First-principles data

Within LDA, rutile vanadium(IV) oxide (P4<sub>2</sub>/mnm, No. 136) is found to have a D(E) averaged from about 0.2 eV below to about 0.2 eV above E<sub>F</sub> of 0.776 states/eV per atom.
Within SevenNet-0 (machine-learned potential), AlInCu<sub>2</sub>O<sub>4</sub>(11-20) (R-3m, No. 166) (6.1 Å slab) is found to have a surface energy per unit area of 0.60 J m⁻².
Within r2SCAN, SnNi<sub>2</sub>Sc<sub>2</sub>(1 0 0) (P4/mbm, No. 127) (3.6 Å slab) (remark: doubtful: it includes the strain energy of another functional's geometry) is found to have a surface energy per unit area of 1.55 J m⁻².
Mo<sub>2</sub>CrTi<sub>3</sub>N<sub>6</sub> (P-6, No. 174) was studied in PBEsol, where its mass per unit volume equals 6.538 g/cc, its ⟨d<sub>NN</sub>⟩ equals 1.987 angstrom, its a-axis lattice constant equals 5.000 angstrom, its c-axis lattice parameter equals 5.531 angstrom, its average distance between Mo and its 6 nearest neighbours equals 2.089 angstrom and its average distance between Cr and its 6 nearest neighbours equals 2.036 angstrom.
ZrTi<sub>2</sub>CN<sub>2</sub>(11-20) (P3m1, No. 156) (7.7 Å slab) was studied in LDA, where its work function φ equals 3.11 eV.
A Ti dopant on a Sn site (Ti<sub>Sn</sub>) (next to 4 S and 2 Te) in Sn<sub>2</sub>S<sub>3</sub>Te (Ima2, No. 46) (sublattice concentration 1/8) was studied in optB88-vdW (remark: doubtful: it includes the strain energy of another functional's geometry), where its substitution energy E<sub>sub</sub> equals -2.51 eV.
ReSTe (F-43m, No. 216) was studied in PET-MAD-S 1.6 (machine-learned potential), where its atomic volume equals 21.3 Å³ per atom. Experimentally, it has a volume of 21.19 Å³/atom (diffraction).
beta-zinc pyrovanadate(1 1 0) (15.1 Å slab) was studied in PW91 (remark: doubtful: it includes the strain energy of another functional's geometry), where its surface energy per unit area equals 0.43 J m⁻².
Within PBEsol, L12 FePt<sub>3</sub>(1 1 1) (Pm-3m, No. 221) (4.5 Å slab) (remark: not the ground state) is found to have a D(E) averaged from about 0.2 eV below to about 0.2 eV above E<sub>F</sub> of 1.183 states/eV per atom, a spin polarization around the Fermi energy of -25.62 % and a largest local spin magnetic moment μ<sub>spin</sub> of 3.229 μ_B.
Ga<sub>2</sub>InSc<sub>3</sub>N<sub>6</sub> (Cm, No. 8) was studied in r2SCAN, where its calculated band-gap energy equals 1.71 eV.
A neutral Li vacancy in LiF (Fm-3m) (54-atom cell, Li-rich) was studied in PBEsol (remark: doubtful: it includes the strain energy of another functional's geometry), where its defect formation energy equals 6.92 eV.
Within PET-OMAD-S (machine-learned potential), Ta2NbCN2 (Amm2) is found to have a G<sub>VRH</sub> of 162.1 GPa and an aggregate Young's modulus Y (VRH) of 409.3 GPa.
Within HSE03, the (11-20) surface of LiCuHBr (R3m) (7.5 Å film) is found to have an ionisation energy of 6.02 eV.
Within PET-OMat-S (machine-learned potential), Ti2VMoSi8 (C222) is found to have a speed of sound (shear waves, polycrystal) of 5.107 km/s and an elastic-constant Debye temperature T<sub>D</sub> of 702.7 K.
Within PBE, NbTaTiC<sub>3</sub>(1 1 0) (I4mm, No. 107) (6.7 Å slab) is found to have a ⟨d<sub>NN</sub>⟩ of 2.139 angstrom, a separation of the film's two opposite outermost atomic planes of 4.576 angstrom and a shortest interatomic distance d<sub>min</sub> of 2.083 angstrom.
Within SevenNet-l3i5 (machine-learned potential), a neutral Al vacancy (V<sub>Al</sub>) in Al<sub>2</sub>PSb (P-4m2, No. 115) (32-atom simulation cell, with respect to the elemental phases) is found to have a defect formation energy of 1.86 eV.
Within BLYP, rock-salt scandium monocarbide(0 0 1) (Fm-3m, No. 225) (4.6 Å slab) is found to have a work function φ of 3.98 eV.
Within LDA, a sheet of HfSSe (C2/m) (3 layers) is found to have an ionisation energy of 5.86 eV.
Within r2SCAN, Nb<sub>2</sub>Ta<sub>2</sub>Y<sub>3</sub>LaO<sub>16</sub> (C2, No. 5) is found to have a m<sub>e</sub>* of 3.30 m₀.
NbTaC<sub>2</sub> (P4/mmm, No. 123) was studied in PBEsol, where its D(E) averaged from about 0.4 eV below to about 0.4 eV above E<sub>F</sub> equals 0.336 states/eV per atom.
hexagonal diamond elemental tin(0001) (P6<sub>3</sub>/mmc, No. 194) (7.6 Å slab, dangling bonds saturated with H) was studied in LDA, where its surface energy referenced to the bulk and molecular H<sub>2</sub> equals 0.350 J m⁻².
lanthanum aluminum oxide(1 0 0) (I4/mcm, No. 140) (8.1 Å slab) was studied in PET-OMat-S+D3(BJ) (machine-learned potential), where its surface energy per unit area equals 1.63 J m⁻².
Within TPSS, potassium rubidium hydride (K3RbH4) (Pm-3m, no. 221) (remark: doubtful: it includes the strain energy of another functional's geometry) is found to have an alloy formation enthalpy from the Fm-3m parent compounds RbH and KH of 6.792 meV/atom.
Within HSEsol, the (100) surface of ScAlPAs (Pmn21) (6.1 Å film) is found to have a calculated band-gap energy of 1.45 eV.
Within revPBE, CuCoTi<sub>2</sub>Sb<sub>2</sub>(11-20) (R3m, No. 160) (8.4 Å slab) is found to have a work function φ of 4.20 eV.
15R-zinc(II) sulfide(11-20) (5.8 Å slab) was studied in PBE, where its ⟨d<sub>NN</sub>⟩ equals 2.293 angstrom, its separation of the film's two opposite outermost atomic planes equals 4.113 angstrom and its shortest interatomic distance d<sub>min</sub> equals 2.261 angstrom.
Within PBEsol, delta-niobium mononitride is found to have a D(E) averaged from about 0.4 eV below to about 0.4 eV above E<sub>F</sub> of 0.443 states/eV per atom and a maximum phonon frequency at Γ (simulation cell) of 470.2 cm-1.
Within PBE+D3(BJ), an atomically thin sheet of indium(II) telluride (R3m, No. 160) (1L) is found to have a ⟨d<sub>NN</sub>⟩ of 2.815 angstrom, a thickness between the outermost atoms of 5.596 angstrom and an a-axis lattice constant of 4.293 angstrom.
NbMoAs2 (P-6m2) was studied in PBEsol, where its a-axis lattice constant equals 3.167 angstrom, its c-axis lattice parameter equals 7.520 angstrom, its mass per unit volume equals 8.612 g/cc, its ⟨d<sub>NN</sub>⟩ equals 2.594 angstrom and its shortest interatomic distance d<sub>min</sub> equals 2.565 angstrom.
Sc2AlInN4 (Pmm2) was studied in PBEsol, where its m<sub>e</sub>* equals 0.54 m₀.
In2Ga2STe3 (P3m1) was studied in SevenNet-l3i5+D3(BJ) (machine-learned potential), where its B<sub>0</sub> equals 29 GPa.
Within PBE, GaBAsSb(11-20) (R3m, No. 160) (3.8 Å slab) (remark: doubtful: it includes the strain energy of another functional's geometry) is found to have a surface energy per unit area of 0.54 J m⁻².